Computed values

Formula	Symmetry	System	Method	Remark	Result	measured
AuCaSb	#186	-2.4% uniaxial strain along [1-100]	HSE06	-	calculated VBM–CBM gap 0.00 eV	-
Ga3Zn	#187	on the lattice of ZnAl3	HISS	-	calculated VBM–CBM gap 0.00 eV	-
Cl6NS2Sb	#71	at 0.5 GPa	PBEsol+D3	without LO-TO splitting	highest Γ-point phonon frequency 1517 cm^-1	-
PbSnO3	R-3	-	PET-OMat-S (machine-learned potential)	-	atomic volume 17.9 Å^3/atom	PbSnO3 (Fd-3m): volume = 15.39 Å³/atom (diffraction)
P2Ru2Y	#139	+3.38% shear strain between [100] and [001]	r2SCAN	without LO-TO splitting	highest Γ-point phonon frequency 416 cm^-1	-
AgAl2Cu	#160	-	PBEsol	-	room-temperature resistivity 10.1 uOhm cm	-
Ag2RhTi	#139	-	SCAN+rVV10	-	atomic volume 15.4 Å^3/atom	-
Sc3In2YN6	Amm2	-	SevenNet-l3i5 (machine-learned potential)	-	formation energy -1.13 eV/atom	-
BeS5Zn4	#119	-1.2% biaxial strain in the (001) plane	r2SCAN	without LO-TO splitting	highest Γ-point phonon frequency 575 cm^-1	-
As6Ga5In	#157	-3% uniaxial strain along [11-20]	HSE06	without LO-TO splitting	highest Γ-point phonon frequency 279 cm^-1	-
CSi13	#160	-	PET-OMat-S (machine-learned potential)	-	K0 91 GPa	-
BaPdSr3	#107	-	HSE06	-	formation energy -0.34 eV/atom	-
BaCd2Cs2Se4	#12	+3.6% uniaxial strain along [100]	PBEsol	-	strain energy Es 5.239 meV atom⁻¹; longitudinal stress in uniaxial tension (+) or compression (−) 1.320 GPa	-
AgCo4Nb	#216	-	optPBE-vdW	doubtful	magnetization M 0.55 Bohr magnetons per atom	-
BGaP2	#156	+3% biaxial strain in the (0001) plane	HSE12s	-	calculated direct band gap 0.954 eV	-
Al2SnTe	I-42d	-	PET-OMAD-S (machine-learned potential)	-	C44 27.49 GPa; ν (Hill average) 0.291; longitudinal sound speed in the polycrystalline material 4.150 km/s; polycrystalline transverse sound velocity 2.252 km/s; Debye temperature from elastic constants 241.0 K	-